Calculated properties

compound	space group	system	experiment	method	remark	result
dhcp palladium	-	-	-	HSE12s	-	lowest optical phonon at the zone centre (negative if imaginary) -32.01 cm⁻¹
SrCaPt3Zn intermetallic	R3m, #160	20 GPa	-	HSE06 hybrid DFT	-	density of states within about 0.2 eV of the Fermi level 0.194 states/eV per atom
beta-PbO2	P42/mnm	-	volume 13.87 Å³/atom (diffraction)	PET-OMAD-S (machine-learned potential)	-	volume 14.3 Å³ per atom
sodium lithium fluoride NaLi2F3	Immm, #71	-	-	AM05	-	bulk modulus 54 GPa
c-zirconium(IV) nitride	I-43d, #220	(001)-plane biaxial strain: +1%	-	HSE06 hybrid DFT	-	lowest optical phonon at the zone centre (negative if imaginary) 125.3 cm⁻¹
magnesium arsenide MgAs2	I4122, #98	shear strain of +5.4% between the [110] and [001] directions	-	DSH	-	theoretical smallest direct gap 1.501 eV
BeCd5Se2Te4	P3m1, #156	-	-	PET-OMat-S (machine-learned potential)	-	volume 31.8 Å³ per atom
yttrium gallium aluminum nitride Y2GaAlN4	I-4, #82	-	-	DFT (PBEsol)	-	hole mass (harmonic mean over directions) 1.130 m_e
Hf3VC2N2	P4mm, #99	-	-	MACE-MPA-0 (machine-learned potential)	-	lowest optical phonon at the zone centre (negative if imaginary) 78.80 cm⁻¹
CuAl3As2Se2	P-4m2, #115	-	-	r2SCAN+D3(BJ)-ATM	-	static dielectric constant 9.5
KSnS3	P-1	-3% biaxial strain in the (001) plane	-	DFT (PBEsol)	without LO-TO splitting	highest zone-center phonon 465 cm⁻¹
CaLiYIn intermetallic	F-43m, #216	-	-	SevenNet-l3i5 (machine-learned potential)	-	volume 27.1 Å³ per atom
B4 magnesium selenide	-	(10-10)-plane biaxial strain: -2.4%	unstrained MgSe (zincblende, F-43m): band gap 4.0 eV	DFT-LDA	-	theoretical band gap 2.40 eV
Ni	Pm-3n	-	Ni (Fm-3m): band gap 0 eV (a metal, no gap)	r2SCAN meta-GGA	-	theoretical band gap 0.00 eV
scandium vanadate	P2/c, #13	uniaxial strain ε = -0.8% along [010]	unstrained ScVO4 (I41/amd): optical gap 3.49 eV (77 K, lowest band of the luminescence excitation spectrum)	r2SCANh	-	theoretical smallest direct gap 3.244 eV
AgLa2Y intermetallic	I-4m2, #119	fixed MgLa2Y cell	-	PET-MAD-S 1.6 (machine-learned potential)	without LO-TO splitting	highest zone-center phonon 112 cm⁻¹